compound & space group & system & method & result & experiment \\
\hline
Ge$_{2}$Se$_{3}$ & #14 & - & r2SCAN+rVV10 & ΔE$_{f}$ -0.16 eV/atom & - \\
(010) STeZn$_{2}$ surface & #8 & - & r2SCAN & specific surface energy 0.33 J m-2 & - \\
K2NaAlO3 & C2/m & - & r2SCAN & ΔE$_{f}$ -2.17 eV/atom & - \\
LiSnZr & #129 & - & r2SCAN & ΔE$_{f}$ -0.49 eV/atom & - \\
Y3Ni2Si2 & Immm & - & r2SCAN & ΔE$_{f}$ -0.73 eV/atom & - \\
SiP2O7 & P63/m & - & r2SCAN+rVV10 & ρ 2.93 g/cm^3; energy relative to the most stable decomposition products 12 meV/atom; cohesive energy E$_{c}$ 5.73 eV/atom & SiP2O7 (AIII, monoclinic, P21/c): density 3.046 g/cm³ (single crystal, X-ray density, X-ray diffraction) \\
PbGa2Br4 & Cmmm & - & AFQMC on cohesion (against r2SCAN+rVV10) & cohesive energy correction ΔE$_{coh}$ from AFQMC 0.01 eV/atom & - \\
(10$\bar{1}$0) HfRh$_{3}$Zr$_{2}$ surface & #164 & - & r2SCAN & work function Φ 3.59 eV & - \\
AlPSi$_{2}$ & #122 & - & r2SCAN & compression modulus 84 GPa & - \\
SnTc$_{2}$Ti$_{3}$ & #164 & - & r2SCAN & net spin moment 0.00 Bohr magnetons per atom & - \\
(001) DyGa$_{4}$Ti$_{2}$ surface & #139 & - & r2SCAN & specific surface energy 1.49 J m-2 & - \\
(1$\bar{2}$1) Fe$_{13}$Ge$_{2}$ surface & #2 & - & PBEsol & specific surface energy 2.47 J m-2 & - \\
Cr3S4-type FeS$_{4}$Ti$_{2}$ & - & - & r2SCAN & ΔE$_{f}$ -1.33 eV/atom & - \\
BeCrLa$_{3}$S$_{7}$ & #173 & - & r2SCAN & modulus of rigidity 32 GPa; E 82 GPa & - \\
In2Te & P4/nmm & - & r2SCAN+rVV10 & ΔE$_{f}$ -0.18 eV/atom & In2Te (orthorhombic, Pnnm): formation enthalpy -79.9 kJ/mol (298 K) \\
Al$_{12}$FeMn & #38 & - & r2SCAN & ΔE$_{f}$ -0.12 eV/atom & - \\
(310) Ni$_{4}$Pt$_{5}$ surface & #12 & - & r2SCAN & specific surface energy 1.72 J m-2 & - \\
Mg3V2O8 & Cmce & (110) surface & r2SCAN & specific surface energy 1.03 J m-2 & - \\
L12 Ir$_{3}$Ta & - & - & r2SCAN & ρ 21.26 g/cm^3; energy relative to the most stable decomposition products -160 meV/atom; cohesive energy E$_{c}$ 8.05 eV/atom; total DOS at the Fermi energy 0.28 per eV per atom & density 20.6 g/cm³ (approximate) \\
Zn4Si2O7(OH)2 & Cm & - & r2SCAN & modulus of rigidity 27 GPa; E 72 GPa & - \\
Li$_{2}$MgSe$_{4}$Sn & #82 & - & DD-RSH-CAM with spin-orbit coupling & calculated E$_{g}$ 3.45 eV & Li2MgSe4Sn (orthorhombic diamond-like, Pmn21): band gap 2.62 eV (powder, 300 K, UV-vis-NIR diffuse reflectance) \\
I$_{2}$La$_{2}$O$_{8}$Ti$_{3}$ & #60 & - & r2SCAN+rVV10 & net spin moment 0.00 Bohr magnetons per atom & - \\
B$_{2}$GeMgO$_{6}$ & #148 & - & r2SCAN & compression modulus 168 GPa & - \\
vacancy-ordered double perovskite cesium tellurium chloride & - & - & HSE06 & calculated E$_{g}$ 3.29 eV & optical gap 3.15 eV (powder, 300 K, UV-vis absorption) \\